Simulation summary

Task: estimate the OFR2 result for orthorhombic YCo₂GeAs (space group No. 42).
Answer: mean density of states in a window of roughly ±0.4 eV centred on EF 0.558 states/eV per atom, spin polarization around the Fermi energy 13.85 % and highest spin moment of any atom 0.695 μB

Q: What does LDA give for tetragonal Y₂TiAlC (space group No. 123)?
A: The mean density of states in a window of roughly ±0.4 eV centred on EF is 0.767 states/eV per atom, the largest normal-mode wavenumber at the simulation cell's Brillouin-zone center is 530.4 cm^-1, the Hill shear modulus is 76.67 GPa, the polycrystalline Young's modulus (Hill) is 185.6 GPa, the polycrystalline Poisson's ratio ν (Hill average) is 0.211 and the longitudinal sound velocity vl (polycrystalline) is 6.761 km/s.

Q: What does r²SCAN+rVV10 give for L12 Ni₃Co?
A: The mean density of states in a window of roughly ±0.4 eV centred on EF is 1.115 states/eV per atom, the spin polarization around the Fermi energy is -76.75 % and the highest spin moment of any atom is 2.082 μB.
Experimentally, Ni3Co (alloy, Fm-3m) has an ordered moment of 1.9 μB (for Co, neutron diffuse scattering).

Q: What does SCAN give for hexagonal TiNb₂ (space group No. 194)?
A: The mean density of states in a window of roughly ±0.4 eV centred on EF is 1.132 states/eV per atom.

Task: estimate the OFR2 result for Zr4Te3Se5 (space group Cm).
Answer: mean density of states in a window of roughly ±0.4 eV centred on EF 0.171 states/eV per atom

Q: What does BEEF-vdW give for InGeSb (space group P213)?
A: The mean density of states in a window of roughly ±0.4 eV centred on EF is 0.570 states/eV per atom.

Q: What does HISS give for Y2SeS (space group R3m)?
A: The mean density of states in a window of roughly ±0.4 eV centred on EF is 0.158 states/eV per atom.

Q: What does revTPSS give for Ti3MoS2Se6 (space group Pmm2)?
A: The mean density of states in a window of roughly ±0.4 eV centred on EF is 0.495 states/eV per atom.

Q: What does LAK give for cubic VSi (space group No. 198)?
A: The mean density of states in a window of roughly ±0.4 eV centred on EF is 0.501 states/eV per atom.

Q: What does vdW-DF-cx give for orthorhombic Hf₃Au₆Zn₂Ga (space group No. 71) (on the lattice of Hf3Rh6Zn2Ga)?
A: The mean density of states in a window of roughly ±0.4 eV centred on EF is 0.284 states/eV per atom.

Task: estimate the PBEsol result for tetragonal Pd₅PtCu₂ (space group No. 139).
Answer: mean density of states in a window of roughly ±0.4 eV centred on EF 1.290 states/eV per atom, Hill shear modulus 60.13 GPa, polycrystalline Young's modulus (Hill) 164.4 GPa, largest normal-mode wavenumber at the simulation cell's Brillouin-zone center 239.5 cm^-1, alloy formation enthalpy from the P4/mmm parent compounds Pt₃Cu and Pd₃Cu -7.741 meV per atom and polycrystalline Poisson's ratio ν (Hill average) 0.367

Task: estimate the r²SCAN+SOC result for Ti3ZnAlIn (space group I4/mmm).
Answer: mean density of states in a window of roughly ±0.4 eV centred on EF 0.845 states/eV per atom

Q: What does optB86b-vdW give for tetragonal CaMgSn (space group No. 129)?
A: The mean density of states in a window of roughly ±0.4 eV centred on EF is 0.218 states/eV per atom.

Q: What does HSE06 give for NbWMo4 (space group P-1)?
A: The mean density of states in a window of roughly ±0.4 eV centred on EF is 0.394 states/eV per atom.

Task: estimate the r2SCAN result for orthorhombic MgHfIr₂ (space group No. 71).
Answer: mean density of states in a window of roughly ±0.4 eV centred on EF 0.168 states/eV per atom

Q: What does r2SCAN give for monoclinic WAuSe₄ (space group No. 10)?
A: The mean density of states in a window of roughly ±0.4 eV centred on EF is 0.404 states/eV per atom and the largest normal-mode wavenumber at the simulation cell's Brillouin-zone center is 224.6 cm^-1.

Task: estimate the r2SCAN result for Nb3W (space group Pm-3n).
Answer: mean density of states in a window of roughly ±0.4 eV centred on EF 1.135 states/eV per atom, largest normal-mode wavenumber at the simulation cell's Brillouin-zone center 251.3 cm^-1 and alloy formation energy referenced to the Pm3̄n phases of tungsten and niobium -26.01 meV per atom

Task: estimate the GAM result for TiV2Rh9 (space group P-3m1).
Answer: mean density of states in a window of roughly ±0.4 eV centred on EF 0.843 states/eV per atom

Q: What does LDA give for tetragonal Cr₃MnSn₂ (space group No. 99)?
A: The mean density of states in a window of roughly ±0.4 eV centred on EF is 1.050 states/eV per atom.

Task: estimate the WC result for θ-Al₂Cu.
Answer: mean density of states in a window of roughly ±0.4 eV centred on EF 0.337 states/eV per atom

Task: estimate the r²SCAN+SOC result for monoclinic SnSi₄C (space group No. 8).
Answer: mean density of states in a window of roughly ±0.4 eV centred on EF 0.181 states/eV per atom

Task: estimate the r2SCAN result for tetragonal Co₅PtNi₂ (space group No. 139).
Answer: mean density of states in a window of roughly ±0.4 eV centred on EF 0.864 states/eV per atom, spin polarization around the Fermi energy -68.54 %, largest normal-mode wavenumber at the simulation cell's Brillouin-zone center 288.9 cm^-1, highest spin moment of any atom 2.017 μB and alloy formation enthalpy from the Pm3̄m parent compounds Co₃Ni and Pt₃Ni -4.59 meV per atom

Q: What does r²SCAN+D4 give for tetragonal Mg₂ZnCdIn₂ (space group No. 115)?
A: The mean density of states in a window of roughly ±0.4 eV centred on EF is 0.326 states/eV per atom.

Q: What does HSE06 give for tetragonal TiC (space group No. 139)?
A: The mean density of states in a window of roughly ±0.4 eV centred on EF is 0.099 states/eV per atom and the largest normal-mode wavenumber at the simulation cell's Brillouin-zone center is 626.7 cm^-1.

Task: estimate the r²SCAN+SOC result for tetragonal Ta₂NbMo₂Rh (space group No. 139).
Answer: mean density of states in a window of roughly ±0.4 eV centred on EF 0.630 states/eV per atom and alloy formation enthalpy from the P4/mmm parent compounds Ta₃Mo₂Rh and Nb₃Mo₂Rh 1.836 meV per atom

Task: estimate the HSE06 result for tetragonal ZrVSn (space group No. 129).
Answer: mean density of states in a window of roughly ±0.4 eV centred on EF 0.409 states/eV per atom

Q: What does PBEsol give for Co3IrGe4 (space group Pm)?
A: The mean density of states in a window of roughly ±0.4 eV centred on EF is 0.681 states/eV per atom, the Hill shear modulus is 77.11 GPa, the polycrystalline Young's modulus (Hill) is 202.7 GPa, the largest normal-mode wavenumber at the simulation cell's Brillouin-zone center is 307.1 cm^-1, the alloy formation enthalpy from the Pnma parent compounds CoGe and IrGe is 1.591 meV per atom and the polycrystalline Poisson's ratio ν (Hill average) is 0.315.

Task: estimate the PBEsol result for hexagonal Lu₃ScB₈ (space group No. 191) (-1% biaxial strain in the (11-20) plane).
Answer: mean density of states in a window of roughly ±0.4 eV centred on EF 0.285 states/eV per atom, total energy per atom referenced to zero strain 3.303 meV per atom and average in-plane stress (tensile positive) -5.038 GPa

Q: What does r²SCAN+rVV10 give for orthorhombic NbReMo₂Se₈ (space group No. 25) (-1.5% biaxial strain in the (010) plane)?
A: The mean density of states in a window of roughly ±0.4 eV centred on EF is 0.419 states/eV per atom, the total energy per atom referenced to zero strain is 5.975 meV per atom and the average in-plane stress (tensile positive) is -3.016 GPa.

Q: What does HSE03 give for BaAuO2 (space group C2/m) (remark: doubtful: this method may have relaxed the cell to another structure than the given one)?
A: The mean density of states in a window of roughly ±0.4 eV centred on EF is 0.863 states/eV per atom.

Q: What does HSE06 give for monoclinic NbPtPd₄ (space group No. 10)?
A: The mean density of states in a window of roughly ±0.4 eV centred on EF is 0.450 states/eV per atom.

Q: What does HSEsol give for HfZr5Al3N3 (space group Cm)?
A: The mean density of states in a window of roughly ±0.4 eV centred on EF is 0.308 states/eV per atom.